MgAg₂PbS₄ (space group P4̄2m) | DFT-r2SCAN (remark: without LO-TO splitting) | highest zone-center phonon frequency 340 cm⁻¹
TaGe (space group Fdd2) | DFT-PBEsol | density of states within about 0.4 eV of the Fermi level 0.803 states/eV per atom
Ruddlesden-Popper Ba₂SnO₄ (space group I4/mmm) | DFT-r2SCAN | volume 16.4 Å³ per atom [expt.: volume = 16.17 Å³/atom (diffraction)]
MgZn₂O₃ (space group I4/mmm), ε_biax = +0.75% in the (001) plane | DD-RSH-CAM | calculated smallest direct gap 5.505 eV [expt.: MgZn2O3 (alloy, P63mc): band gap = 3.99 eV (film, optical transmission)]
ordered BaS₀.₂₅Se₀.₇₅ (space group Pmmm) | DFT-HSE06 | calculated band gap 2.86 eV
V₆AlGe (space group Amm2) | DFT (LDA) | density of states within about 0.2 eV of the Fermi level 0.787 states/eV per atom
NbSn2 (space group I4/mmm) | BEEF-vdW | density of states within about 0.2 eV of the Fermi level 0.400 states/eV per atom | mean Fermi velocity 5.704 10⁵ m/s | Drude plasma energy (mean over directions) 4.294 eV | Drude plasma energy (in the basal plane) 4.622 eV | Drude plasma energy (along c) 3.548 eV | resistivity times mean free path, ρλ (mean over directions) 17.21 10⁻¹⁶ Ω m²
Ni₂CuAl (space group I4̄m2) | DFT-PBEsol | bulk modulus 186 GPa
In₃Al₄As₇ (space group R3m) | PET-OMAD-S (machine-learned potential) | shear modulus (Hill average) 29.11 GPa | Young's modulus (Hill average) 75.27 GPa | elastic constant C11 105.1 GPa | elastic constant C12 41.25 GPa | elastic constant C13 33.67 GPa | elastic constant C33 117.4 GPa
ordered InAs₀.₇₅Sb₀.₂₅ (space group R3m) | DFT-r2SCAN | formation energy -0.33 eV per atom
GaAlAs2 (space group P3m1), +1% biaxial strain in the (0001) plane | SCAN | volume 23.2 Å³ per atom
Ta₂Co (space group I4/mcm), ε_biax = -2% in the (110) plane | DFT-r2SCAN (remark: doubtful: the average over energy may be far from the value at the Fermi level itself, and can even change the other way) | density of states within about 0.2 eV of the Fermi level 0.801 states/eV per atom
MoNi₂Ga (space group P4/mmm), cell parameters taken from MoNi₂Al | WC (remark: doubtful) | mean Fermi velocity 3.413 10⁵ m/s
ZnZrRh (space group P4/nmm) | r²SCAN+rVV10 | volume 16.2 Å³ per atom
ordered Mg₀.₆Cd₀.₄O (space group I4/mmm) | TASK | calculated band gap 2.08 eV
TiNbNi₂Zn₂ (space group P3̄m1), under uniaxial strain of -1% in the [11̄00] direction | PET-OMat-S (machine-learned potential) | lowest optical phonon at the zone centre (negative if imaginary) 89.99 cm⁻¹
SrPtSn (space group P4/nmm) | DFT-PBEsol (remark: without LO-TO splitting) | highest zone-center phonon frequency 153 cm⁻¹
Au4Si (space group I-42m), -4.5% uniaxial strain along [110] | PET-OMat-S (machine-learned potential) | volume 18.4 Å³ per atom
Al₃SbSe₂ (space group Immm), P = 0.5 GPa | MS0 | density of states within about 0.2 eV of the Fermi level 0.273 states/eV per atom
Cd₂Si₂BiAs₃ (space group C2) | DFT-r2SCAN | lowest optical phonon at the zone centre (negative if imaginary) 39.03 cm⁻¹
AuCoO₂ (space group R3̄m) | PET-OMAD-S (machine-learned potential) (remark: without LO-TO splitting) | highest zone-center phonon frequency 635 cm⁻¹
CaNi₂LiZn₂ (space group P3̄m1) | DFT-r2SCAN (remark: without LO-TO splitting) | highest zone-center phonon frequency 384 cm⁻¹
ordered GaAs₀.₈Sb₀.₂ (space group I4̄m2) | PET-OMat-S (machine-learned potential) | volume 25.0 Å³ per atom
KN₃ (space group R3̄m) | PET-OMAD-S (machine-learned potential) | volume 20.3 Å³ per atom [expt.: KN3 (I4/mcm): volume = 16.62 Å³/atom (diffraction)]